Computed values

[r2SCAN meta-GGA] LiCuO (space group I4/mmm, No. 139): enthalpy of formation = -1.3 eV atom⁻¹ [observed: formation enthalpy -391.1 kJ/mol (powder, 298 K, HCl solution calorimetry at room temperature)]
[r2SCAN meta-GGA] Hf2Zr2O (space group P4/mmm, No. 123): enthalpy of formation = -1.2 eV atom⁻¹
[r2SCAN meta-GGA] YHf3N4 (space group P63/mmc, No. 194): enthalpy of formation = -1.9 eV atom⁻¹
[HSE06 hybrid DFT] high-temperature Ru2Ge3: enthalpy of formation = -0.5 eV atom⁻¹
[r2SCAN meta-GGA] BaYCuS3 (space group Cmcm): enthalpy of formation = -2.0 eV atom⁻¹
[r2SCAN meta-GGA] Ba3P2S8 (space group P-3m1, No. 164): enthalpy of formation = -1.5 eV atom⁻¹
[r²SCAN+rVV10] Mg3Se2S (space group Cc): enthalpy of formation = -1.5 eV atom⁻¹
[r2SCAN meta-GGA] ferroelectric LiNbO3: enthalpy of formation = -2.8 eV atom⁻¹ [observed: formation enthalpy -1342 kJ/mol, or -2.782 eV/atom (rhombohedral, powder, 298 K, oxide melt solution calorimetry with thermochemical cycle)]
[r2SCAN meta-GGA] YZnGa (space group P63/mmc, No. 194): enthalpy of formation = -0.7 eV atom⁻¹
[r2SCAN meta-GGA] Ta2Cu2Be15 (space group R-3m, No. 166): enthalpy of formation = -0.2 eV atom⁻¹
[r2SCAN meta-GGA] CaGd4O7 (space group P-1, No. 2): enthalpy of formation = -3.6 eV atom⁻¹
[r2SCAN meta-GGA] Ba3Al3N5 (space group P-1): enthalpy of formation = -1.2 eV atom⁻¹
[r²SCAN+rVV10] Ba3Br4Cl2 (space group P1, No. 1): enthalpy of formation = -2.7 eV atom⁻¹
[r2SCAN meta-GGA] Pd2MnSn (space group Fm-3m): enthalpy of formation = -0.5 eV atom⁻¹
[r2SCAN meta-GGA] La5Sn3 (space group P63/mcm, No. 193): enthalpy of formation = -0.8 eV atom⁻¹
[r2SCAN meta-GGA] vacancy-ordered double perovskite Cs2WCl6 (space group Fm-3m): enthalpy of formation = -1.7 eV atom⁻¹ [observed: formation enthalpy -1446 kJ/mol (298 K, combustion calorimetry)]